Calculated properties

We ran optB88-vdW on AuIn3Sb2Te2 (P-4m2) (remark: without LO-TO splitting) and found that its top zone-centre optical mode is 170 cm-1.
We ran LDA on Ag2SiS3 (Cmc21) and found that its average volume per atom is 19.9 Å³ per atom.
When In4N2PSb (Cm) is calculated with GGA-PBEsol, the lowest ω_opt(Γ) (< 0 if imaginary) is 38.89 cm-1.
When Cu3GeN (Pm-3m) is calculated with GGA-PBEsol, the bulk modulus B is 146 GPa.
When unstrained Cu2GeS3 (Cc) is measured, the band gap is 1.59 eV (exciton photoluminescence). When monoclinic copper germanium sulfide ((010) plane strained biaxially by +1.5%, remaining dimensions unchanged) is calculated with r²SCAN, the calculated Eg^dir is 0.348 eV.
We ran HSE on La2Co5NiCu4 (Cmmm) (remark: doubtful: it includes the strain energy of another functional's geometry) and found that its enthalpy of formation is -0.19 eV/atom.
When InBiO2 (P63/mmc) (-1.2% (11-20) biaxial strain) is calculated with PET-OMat-S (machine-learned potential), the lowest ω_opt(Γ) (< 0 if imaginary) is 25.55 cm-1.
When Y2H2SeS3 (Pm) (+0.75% uniaxial strain parallel to [010]) is calculated with PET-OMat-S+D3(BJ) (machine-learned potential), the total energy per atom referenced to zero strain is 0.269 meV per atom and the stress along the uniaxial loading direction (positive for tension) is 0.532 GPa.
When HPbSI (C2/m) is calculated with HSE, the calculated bandgap is 2.63 eV.
We ran LDA on GaO (Imm2) (-0.5% uniaxial strain along [010]) and found that its average volume per atom is 14.9 Å³ per atom.
When TaMnTe4 (P2/m) is calculated with HSE (remark: doubtful: it includes the strain energy of another functional's geometry), the enthalpy of formation is -0.37 eV/atom.
When NaGaAs (C2/m) (at p = 6 GPa) is calculated with BLYP+D3(BJ), the calculated Eg^dir is 0.869 eV.
We ran SevenNet-0 (machine-learned potential) on CaGeIn4Se8 (R3m) (remark: without LO-TO splitting) and found that its top zone-centre optical mode is 240 cm-1.
We ran HSEsol on ZnAlSiN3 (P21) and found that its vt (polycrystal) is 5.390 km s⁻¹ and its Debye characteristic temperature from elastic data is 822.7 K.
When Al2BAs3 (P3m1) (+0.5% uniaxial strain parallel to [0001]) is calculated with GGA-PBEsol, the total energy per atom referenced to zero strain is 0.256 meV per atom and the stress along the uniaxial loading direction (positive for tension) is 0.859 GPa.
When Mo3In (Pm-3n) is calculated with SG4, the near-Fermi-level density of states (DOS, window half-width ≈ 0.2 eV) is 0.522 states/eV per atom.
When BeHg4Te5 (I-4) is calculated with HSE (remark: without LO-TO splitting), the top zone-centre optical mode is 413 cm-1.
When TiAgCuSn (F-43m) is calculated with PET-OMat-S (machine-learned potential) (remark: without LO-TO splitting), the top zone-centre optical mode is 162 cm-1.
Experimentally, Si0.5Ge0.5 (alloy, amorphous) has an optical gap of 1.45 eV (film, hydrogenated a-Si,Ge:H, about 50 at.% Ge, glow discharge, Tauc plot). We ran HSE on zinc-blende Si0.5Ge0.5 (F-43m) (+1.5% uniaxial strain parallel to [110]) and found that its calculated bandgap is 0.99 eV.
We ran PBEsol+D3(BJ) on Mg3HgS3Te (Pmm2) and found that its directionally averaged hole effective mass (harmonic mean) is 0.484 m_e.
We ran BEEF-vdW on Nb9Fe2Ru (C2/m) and found that its calculated bandgap is 0.00 eV.
When NaLiHg2I6 (Cm) is calculated with LDA, the calculated bandgap is 1.34 eV.
We ran CAM-B3LYP on ordered Ge0.25Si0.75 (Pmma) and found that its calculated bandgap is 3.76 eV.
When KZn2AlS4 (I-42m) is calculated with HSE, the calculated Eg^dir is 2.962 eV.
When Ga5AlN2P4 (P3m1) (+1.6% (11-20) biaxial strain) is calculated with GGA-PBEsol, the average volume per atom is 17.5 Å³ per atom.
We ran GGA-PBEsol on KBrF2 (P63/mmc) and found that its average volume per atom is 23.8 Å³ per atom.
When W2SnS3Se3 (Cm) ((001) plane strained biaxially by +1.6%, remaining dimensions unchanged) is calculated with r²SCAN+D3(BJ), the total energy per atom referenced to zero strain is 6.368 meV per atom and the average in-plane stress (tensile positive) is 2.860 GPa.
When NbW3MoC5 (P3m1) is calculated with PET-OMat-S (machine-learned potential) (remark: without LO-TO splitting), the top zone-centre optical mode is 733 cm-1.
We ran r²SCAN on In2BP3 (I-4m2) (-0.5% (001) biaxial strain) and found that its strain component in the direction normal to (001) is 0.365 %.
When aluminum antimonide (AlSb) (F-43m) is calculated with GGA-PBEsol, the maximum phonon frequency at Γ (simulation cell) is 335.8 cm-1.
We ran TM on ordered Mg0.25Hg0.75S (P-43m) and found that its directionally averaged hole effective mass (harmonic mean) is 0.231 m_e.
When Cd4ZnSTe4 (R3m) (-1.5% biaxial strain in the (11-20) plane) is calculated with GGA-PBEsol, the total energy per atom referenced to zero strain is 3.249 meV per atom and the average in-plane stress (tensile positive) is -1.122 GPa.